DFT results

According to r²SCAN, a hexagonal ZnBe2Te3(11-21) slab [P6_3mc, no. 186] has a surface energy per unit area of 0.44 J/m^2.

According to derived from AMSET without the carriers' screening of phonons (r2SCAN's bands fitted to HSE06's, with spin-orbit coupling), and from the phonons' Boltzmann equation (r2SCAN+rVV10), orthorhombic YGeSbTe4 [Pnma, no. 62] (temperature: 300) has a peak p-type ZT at 900 K with the lattice thermal conductivity scaled from 300 K of 1.26.

According to r²SCAN, a rhombohedral Ga3VO7(13-41) slab [R3m, no. 160] has a surface energy per unit area of 1.04 J/m^2.

At the r2SCANh level, 2H-SiC [P63mc] shows a V/N of 10.3 Å3/atom. When SiC (P63mc) is measured, the volume is 10.34 Å³/atom (diffraction).

At the r²SCAN level, tetragonal Mg2RuPtIn2 [P4_2/nnm, no. 134] shows a ρ_calc of 7.68 g/cm³, a ΔE vs. competing phases of 46 meV per atom, an energy of cohesion of 3.80 eV per atom and a DOS(EF) of 0.20 per eV per atom.

According to phonons at Γ and the response to a field (r2SCAN), YAgCu4O8 [I-4] (temperature: 900, bands: hse06, carriers: electrons, doping: 19) has a static permittivity entered in the AMSET transport calculation of 16.8 and an effective polar optical phonon energy of 38 meV.

At the AMSET without the carriers' screening of phonons (r2SCAN's bands fitted to HSE06's, with spin-orbit coupling) level, monoclinic MgTe9 [C2, no. 5] (temperature: 600, bands: hse06, carriers: holes, doping: 19) shows a Seebeck coefficient calculated with AMSET at 600 K and a hole concentration of 10¹⁹ cm⁻³ of 292 μV K⁻¹, an AMSET power factor S²σ at optimal hole doping at 600 K of 5.6 μW/(cm K²), an AMSET best-axis power factor S²σ at optimal hole doping at 600 K of 7.7 μW/(cm K²), a ratio of the maximum p-type power factor along the best axis to the worst-axis power factor at the same carrier concentration (AMSET, 600 K) of 4.8 and a p-type zT_max at 600 K for an assumed κ_lat of 0.30.

According to r²SCAN, an orthorhombic TlAgS(001) slab [Pbca, no. 61] has an ionization potential of 4.18 eV.